Simulation summary

Crystal & Space group & Case & Functional & Calculated smallest direct gap [eV] & expt. \\
\hline
Na2S3 & Cmc21, No. 36 & - & r2SCANh & 2.302 & - \\
scheelite-type PbWO4 & I41/a, No. 88 & at 6 GPa & HSEsol & 4.215 & PbWO4 (scheelite, I41/a) at ambient pressure: band gap 3.9 eV \\
SiC3 & P-4m2 & - & PBE & 1.796 & - \\
Mg3ZnTe4 & P-43m, No. 215 & - & PBE0@PBE & 3.289 & - \\
CaPbTi2O6 & Pmm2, No. 25 & - & HSE06 & 4.096 & - \\
β-Ga2Se3 & Cc, No. 9 & - & PBE0@PBE & 2.498 & band gap 2.28 eV (optical absorption edge) \\
Sn3Zr3N8 & Imm2, No. 44 & - & SCAN & 1.388 & - \\
CdHgBr4 & P-4m2 & - & r2SCAN+rVV10 & 2.083 & - \\
wurtzite CuH & - & - & r2SCAN & 1.694 & - \\
SnO & - & nanosheet, -0.8% biaxial strain in its plane & HSE06@PBE & 3.622 & - \\
CdZnSiO4 & Imma & - & HSE06@PBE & 2.789 & - \\
SiGe7 & P-43m, No. 215 & -0.5% biaxial strain in the (001) plane & B3PW91 & 1.072 & - \\
ScInGa2O6 & R3 & - & PBEsol0 & 5.332 & - \\
SnPbTe2 & P4/nmm, No. 129 & - & PBE & 0.269 & - \\
Al2SeS & - & sheet, +1% biaxial strain in its plane & HSE06@PBE & 3.513 & - \\
Pb2HfTiO6 & Fm-3m, No. 225 & +0.75% biaxial strain in the (001) plane & GW (G0W0@PBE) & 2.714 & - \\
Pb5STe4 & I4/mmm, No. 139 & at 1.5 GPa & PBE & 0.413 & - \\
Li2SrNb2O7 & I4/mmm & +1.5% uniaxial strain along [001] & PBEsol & 1.967 & - \\
Bi2SSeTe & - & nanosheet, +0.75% biaxial strain in its plane & HSE03 & 1.764 & - \\
In2PAs & P3m1, No. 156 & - & HSE06 & 0.596 & - \\
Ba2Ca3As2O2 & I4/mmm, No. 139 & - & HSEsol & 1.862 & - \\
Sn3GeO8 & C2/m, No. 12 & +1.5% biaxial strain in the (001) plane & PBE & 0.730 & - \\
B5AlN6 & R3, No. 146 & -1% uniaxial strain along [0001] & GFN1-xTB (tight binding) & 5.289 & - \\
Ag2TaNbO6 & R3, No. 146 & -1% biaxial strain in the (0001) plane & PBE & 1.975 & - \\
Ge2SSe & - & nanosheet, +4% biaxial strain in its plane & HSEsol & 1.826 & - \\
Zr2N2S & P63/mmc & - & LDA & 1.567 & - \\
H & Cmmm, No. 65 & +0.75% shear strain between [010] and [100] & GW (G0W0@LDA) & 14.71 & unstrained H2 (P63/mmc): band gap 14.5 eV (vacuum-ultraviolet absorption) \\
BaAl2ZrO6 & R32, No. 155 & - & B3LYP & 4.938 & - \\
Sc2InGaO6 & R3, No. 146 & +2.4% uniaxial strain along [11-20], other dimensions held & PBEsol & 3.134 & - \\
Sr3NP & Pm-3m, No. 221 & - & GW (G0W0@PBE) & 1.064 & - \\
BiSb3Te6 & - & nanosheet & HSE06@PBE & 1.237 & - \\
InGaSSe & P-6m2, No. 187 & - & HSE06 & 1.435 & - \\